{"formula": "orthorhombic Sn2PbBaO6", "sg": "Amm2", "case": "biaxial ε_∥ = +1%, (001) plane", "xc": "DFT-PBEsol", "calculated band-gap energy [eV]": 0.9}
{"formula": "monoclinic Zn4MgCaAs4", "sg": "P2/m", "case": "+2.25% shear deformation between [100] and [010]", "xc": "HSE06@PBE", "calculated band-gap energy [eV]": 0.8}
{"formula": "AlBN2", "sg": "P3m1", "case": "+0.75% shear strain between [1-100] and [11-20]", "xc": "HSE06@PBE", "calculated band-gap energy [eV]": 5.6}
{"formula": "arsenic(III) selenide", "case": "2D form, in-plane uniaxial ε = +2.4%, ⊥ shortest lattice translation", "xc": "DFT (r2SCAN)", "calculated band-gap energy [eV]": 0.8}
{"formula": "hexagonal BiBaNa", "sg": "P-62m", "case": "biaxial ε_∥ = +1.5%, (0001) plane", "xc": "HSE06@PBE", "calculated band-gap energy [eV]": 0.8}
{"formula": "monoclinic InAlNa2Si4O12", "sg": "C2", "case": "biaxial ε_∥ = +2.4%, (001) plane", "xc": "PBE0@PBE", "calculated band-gap energy [eV]": 6.6}
{"formula": "trigonal SiSSe", "sg": "P3m1", "xc": "rVV10", "calculated band-gap energy [eV]": 0.5}
{"formula": "orthorhombic SbTaCl8", "sg": "Cmmm", "case": "at p = 1.5 GPa", "xc": "PBE+D3(BJ)", "calculated band-gap energy [eV]": 1.0}
{"formula": "trigonal Mg6SeTe5", "sg": "P3m1", "case": "+5.4% shear deformation between [1-100] and [0001]", "xc": "HSEsol", "calculated band-gap energy [eV]": 2.7}
{"formula": "cubic lithium oxide chloride", "sg": "Pm-3m", "case": "biaxial ε_∥ = +1.5%, (111) plane", "xc": "DFT (LDA)", "calculated band-gap energy [eV]": 4.6}
{"formula": "tetragonal Al2CuPtRu2", "sg": "P4/mmm", "xc": "DFT-PBE", "calculated band-gap energy [eV]": 0.0}
{"formula": "Cu4TiS4", "sg": "I-42m", "case": "at 20 GPa", "xc": "DFT (LDA)", "calculated band-gap energy [eV]": 1.4}
{"formula": "rhombohedral Pb4SSeTe2", "sg": "R3m", "xc": "DFT-PBEsol", "calculated band-gap energy [eV]": 0.7}
{"formula": "hexagonal niobium diboride", "case": "biaxial ε_∥ = +2.4%, (0001) plane", "xc": "vdW-DF-cx", "calculated band-gap energy [eV]": 0.0, "measured": "unstrained NbB2 (P6/mmm): band gap 0 eV (a metal, no gap)"}
{"formula": "orthorhombic TiF2Cl2", "sg": "Cmmm", "xc": "PBE0", "calculated band-gap energy [eV]": 3.3}
{"formula": "orthorhombic iron disulphide", "xc": "DFT-PBE", "calculated band-gap energy [eV]": 1.0}
{"formula": "trigonal lanthanum lutetium oxide", "sg": "P3m1", "case": "biaxial ε_∥ = +0.5%, (0001) plane", "xc": "HSE06@PBE", "calculated band-gap energy [eV]": 5.9, "measured": "unstrained LaLuO3 (perovskite, Pnma): optical gap 5.6 eV"}
{"formula": "trigonal SnSi7", "sg": "P3m1", "case": "biaxial ε_∥ = -1%, (0001) plane", "xc": "rSCAN", "calculated band-gap energy [eV]": 0.0}
{"formula": "monoclinic AlGaN2", "sg": "C2", "xc": "HSE06@PBE", "calculated band-gap energy [eV]": 3.4}
{"formula": "hexagonal Rh2Nb", "sg": "P6_422", "case": "at p = 4.5 GPa", "xc": "DFT-PBEsol", "calculated band-gap energy [eV]": 0.0}
{"formula": "tetragonal ZnSn2CaSe4", "sg": "P4mm", "case": "at p = 2 GPa", "xc": "rVV10", "calculated band-gap energy [eV]": 0.0}
{"formula": "cubic BST 50/50", "sg": "Fm-3m", "xc": "GLLB-SC", "calculated band-gap energy [eV]": 3.8, "measured": "Ba0.5Sr0.5TiO3 (alloy, Pm-3m): optical gap 3.05 eV (film, spin-coated at 5500 rpm on Si, annealed at 850 C, Tauc plot from reflectance)"}
{"formula": "trigonal Na2SO", "sg": "P31m", "case": "biaxial ε_∥ = -1%, (0001) plane", "xc": "PBE0@PBE", "calculated band-gap energy [eV]": 3.1}
{"formula": "CuAu-I AlGaAs2", "case": "+1% [001] uniaxial strain", "xc": "HSE06@PBE", "calculated band-gap energy [eV]": 1.8}